DFT-PBE run on W3VSe8 in P3m1 finished: calculated Eg = 0.00 eV
GFN1-xTB (tight binding) run on Sn2Ge5C in P3m1 finished: min. optical phonon freq. at Γ (imag. as negative) = 30.78 1/cm
DFT-PBE run on CdHgSeTe in R3m (remark: without LO-TO splitting) finished: highest optical phonon frequency at Γ = 148 1/cm
DFT-r2SCAN run on Ba3Ti2SnO9 in Cmmm finished: effective mass of electrons = 2.18 m_0
PBE+U run on Sr2V4O9F2 in C2/m finished: maximum spin magnetic moment on a single atom = 1.020 μ_B
DFT-PBEsol run on AuIn4 in C2/m, +1.6% [010] uniaxial strain finished: cell parameter a = 6.124 Å, cell length b = 3.625 Å, unit-cell edge length c = 11.04 Å, mass density = 9.010 g/cm3, mean nearest-neighbour distance = 2.930 Å, minimum first-shell distance around Au = 2.804 Å
SevenNet-0 (machine-learned potential) run on WP in I41md, uniaxial [100] strain of +3%, laterally clamped finished: strain energy Es = 9.965 meV per atom, uniaxial stress (tension positive) = 6.805 GPa
MACE-MPA-0+D3(BJ) (machine-learned potential) run on ScTaO4 in Cmmm (remark: without LO-TO splitting) finished: highest optical phonon frequency at Γ = 793 1/cm
rev-vdW-DF2 run on BiNbAs2Cl2 in P-6m2 (remark: doubtful: it includes the strain energy of another functional's geometry) finished: heat of formation = -0.25 eV atom⁻¹
DFT (LDA) run on LuNbP2I2 in Pm, +1.5% biaxial strain in the (100) plane finished: effective mass of electrons = 1.15 m_0
DFT-PBE run on Co2GaSn in P4/mmm, under 9 GPa pressure finished: net spin moment = 0.33 μB/atom
DFT-PBE run on MoSSe, two-dimensional (2D) nanosheet, uniaxial ΔL/L0 = -0.75% along the in-plane direction orthogonal to a shortest lattice vector finished: strain energy Es = 0.647 meV per atom, 2D uniaxial stress σ (positive in tension) = -0.868 N/m
DFT (LDA) run on CdSn5O6 in Pmm2 (remark: doubtful) finished: density of states within about 0.4 eV of the Fermi energy = 0.130 states/eV per atom
r2SCAN0 run on TiO2 in P42/nmc finished: calculated Eg = 5.02 eV; vs measured: TiO2 (phase not stated): band gap = 3.2 eV (bulk)
r2SCAN+rVV10 run on LiFeH4 in Cmmm finished: calculated Eg = 0.00 eV
PBE+D3(BJ) run on W3MoS8 in Imm2, -2% uniaxial strain along [100] finished: longest S–neighbour distance in the first coordination sphere = 2.413 Å, mean strain normal to the load axis = 0.333 %
LAK run on FePt2Ni9 in P4/mmm, +3% biaxial strain in the (110) plane finished: net spin moment = 0.92 μB/atom
DFT-PBE run on FeCoNi in P2/m, uniaxial [001] strain of +1.6%, laterally clamped finished: net spin moment = 1.65 μB/atom; vs measured: unstrained Fe0.3333Co0.3333Ni0.3333 (alloy, Fm-3m): saturation moment per atom = 1.7 μB (5 K, SQUID magnetometry)
DFT-PBE run on γ-Ni, -0.8% [001] uniaxial strain finished: density of states within about 0.2 eV of the Fermi energy = 1.546 states/eV per atom, average electron speed at the Fermi level = 3.024 10⁵ m/s, spin polarization near the Fermi level = -78.36 %, maximum spin magnetic moment on a single atom = 0.642 μ_B; vs measured: unstrained Ni (Fm-3m): ordered moment = 0.6 μB (for Ni, reduced to saturation at 0 K)
DFT (LDA) run on ZrTaC2 in P2/m finished: density of states within about 0.4 eV of the Fermi energy = 0.264 states/eV per atom
DFT-PBEsol run on rhombohedral CsPbF3 (remark: doubtful) finished: unit-cell edge length c = 16.21 Å, mean nearest-neighbour distance = 2.504 Å; vs measured: a = 6.85, c = 16.12 Å (neutron powder diffraction)
DFT-PBEsol run on cubic Fe3O4, under 6 GPa pressure finished: density of states within about 0.4 eV of the Fermi energy = 0.503 states/eV per atom, spin polarization near the Fermi level = -58.49 %, maximum spin magnetic moment on a single atom = 3.427 μ_B; vs measured: Fe3O4 (Fd-3m) at ambient pressure: ordered moment = 3.82 μB (for Fe, A site, polarized neutron diffraction)
DFT-r2SCAN run on VFe5Sn2Ge2 in Cm (remark: doubtful) finished: density of states within about 0.2 eV of the Fermi energy = 0.602 states/eV per atom, spin polarization near the Fermi level = -19.13 %, maximum spin magnetic moment on a single atom = 2.578 μ_B
DFT-PBE run on ordered Sn0.5Ge0.5O2 in P-421m finished: effective mass of electrons = 0.17 m_0
DFT-PBEsol run on RbMg4LaAs4 in P2/m finished: calculated Eg = 0.93 eV
DFT-r2SCAN run on ordered Ni2Ge0.5Sn0.5 in P-6m2, under 5 GPa pressure finished: volume strain εV = -2.611 %
DFT-PBEsol run on AgCuIn4 in I422, +3% uniaxial strain along [001], other dimensions held finished: min. optical phonon freq. at Γ (imag. as negative) = 58.71 1/cm
PET-MAD-S 1.6 (machine-learned potential) run on Ga3AlN2P2 in Cm, shear strain of +2.25% between the [010] and [100] directions finished: strain energy Es = 1.131 meV per atom, τ = 1.083 GPa
GW (G₀W₀@PBE) run on WS2 in P63/mmc, biaxial ε∥ = +1.5%, (0001) plane finished: calculated Eg = 1.34 eV; vs measured: unstrained WS2 (2H, P63/mmc): band gap = 1.4 eV (bulk, indirect)
DFT-PBEsol run on ordered Pt2Ge0.5Si0.5 in Pmc21 finished: density of states within about 0.4 eV of the Fermi energy = 0.212 states/eV per atom
MACE-MPA-0 (machine-learned potential) run on Fe3PtNi4 in P4/mmm, -0.5% [001] uniaxial strain finished: V/N = 12.0 A^3/atom
DFT-PBE run on Sn4Ge3C in P-43m, +2.4% [111] uniaxial strain finished: strain energy Es = 4.143 meV per atom, uniaxial stress (tension positive) = 2.111 GPa